graphite (C) [P63/mmc, #194], +0.75% axial strain in the [1-100] direction by r2SCAN+rVV10 -> calculated Eg 0.00 eV [expt.: unstrained C (graphite, P63/mmc): band gap = 0.0 eV (0 K)]
rhombohedral Ir4AgPt2Ru [R-3m, #166], using the RuPt2AgCu4 cell parameters by DFT-PBEsol -> calculated Eg 0.00 eV
monoclinic VGaO4 [C2/m, #12] by DFT-HSE06 -> calculated Eg 3.62 eV
orthorhombic NiRh2Cs2S4 [Cmme, #67], ε_biax = -2.4% in the (001) plane by DFT-HSE06 -> calculated Eg 0.64 eV
monoclinic C6H4FNO [P21, #4] by GW (G0W0@r2SCAN) -> calculated Eg 2.29 eV
monoclinic Nb2La2O7 [C2/m, #12], using the La2Ti2O7 cell parameters by DFT-r2SCAN (remark: doubtful: the gap is so narrow that the bands may be crossed or inverted) -> calculated Eg 0.11 eV
trigonal TiZr3As4 [P3m1, #156] by HSE12 -> calculated Eg 0.00 eV
orthorhombic TiAl2O5 [Pnnm, #58] by vdW-DF-C09 -> calculated Eg 3.73 eV
BaTi2O5 [C2/m], at 8 GPa by DFT-HSE06 -> calculated Eg 3.33 eV [expt.: BaTi2O5 (C2): optical gap = 3.4 eV (roughly, at an unstated temperature, from the optical absorption edge, on a single crystal)]
trigonal Mg2PbSeTe2 [P3m1, #156] by DFT-HSE06 -> calculated Eg 1.75 eV
cubic Sr3BaO4 [Pm-3m, #221] by TASK -> calculated Eg 3.95 eV
tetragonal Al2Ta5Ti [P-4m2, #115] by DFT-HSE06 -> calculated Eg 0.00 eV
tetragonal SnSi5N8 [I-4, #82] by DFT (LDA) -> calculated Eg 3.43 eV
tetragonal Zn2Hg2MgSe5 [I-4m2, #119] by GW (G0W0@PBEsol) -> calculated Eg 1.14 eV
tetragonal Sn2HgMgSb4 [I-4, #82] by DFT-PBEsol -> calculated Eg 0.00 eV
tetragonal Al2Cu4NbTi [P4/mmm, #123], ε_biax = +1% in the (001) plane by DFT-PBEsol -> calculated Eg 0.00 eV
orthorhombic C8O4Te2 [Pca21, #29] by r2SCAN+D3(BJ) -> calculated Eg 1.45 eV
wurtzite MgTe, applied [1-100]–[11-20] shear of +3.6% by DFT-HSE06 -> calculated Eg 3.23 eV [expt.: unstrained MgTe (β, wurtzite, P63mc): band gap = 3.49 eV (direct)]
monoclinic Cu2GeS3 [Cc, #9], applied [001]–[010] shear of +2.25% by DFT-HSE06 -> calculated Eg 1.44 eV [expt.: unstrained Cu2GeS3 (Cc): band gap = 1.59 eV (exciton photoluminescence)]
IrGe [P213] by DFT-HSE06 -> calculated Eg 0.00 eV [expt.: IrGe (Pnma): band gap = 0 eV (a metal, no gap)]
cubic Hg4P6N12O [I-43m, #217] by DFT-HSE06 -> calculated Eg 2.35 eV
cubic Zr4BN3 [Pm-3m, #221] by DFT-HSE06 -> calculated Eg 0.00 eV
CdI2-type TiTe2, +1% axial strain in the [11-20] direction by DFT (LDA) -> calculated Eg 0.00 eV [expt.: unstrained TiTe2 (P-3m1): band gap = 0 eV (metallic, no gap)]
hexagonal AgYO2 [P63/mmc, #194] by DFT-HSE06 -> calculated Eg 3.88 eV
orthorhombic Ni5Pt6Co [Immm, #71] by DFT-r2SCAN -> calculated Eg 0.00 eV
ZrMn2 [Fd-3m] by DFT-PBEsol -> calculated Eg 0.00 eV
Ti4CdAg [Pmmn] by AM05 -> calculated Eg 0.00 eV
hexagonal AlAuTi [P63/mmc, #194], ε_biax = -1.5% in the (10-10) plane by DFT-HSE06 -> calculated Eg 0.00 eV
monoclinic InAgCdMgS4 [Cm, #8] by MS0 -> calculated Eg 0.85 eV
monoclinic MoLaN3 [P21/m, #11], ε_biax = -1% in the (001) plane by DFT-PBEsol -> calculated Eg 1.20 eV
triclinic Sn3Mg4GeAs8 [P1, #1] by MVS -> calculated Eg 1.80 eV
monoclinic InCuAgTe3 [Cm, #8] by DFT-HSE06 -> calculated Eg 0.00 eV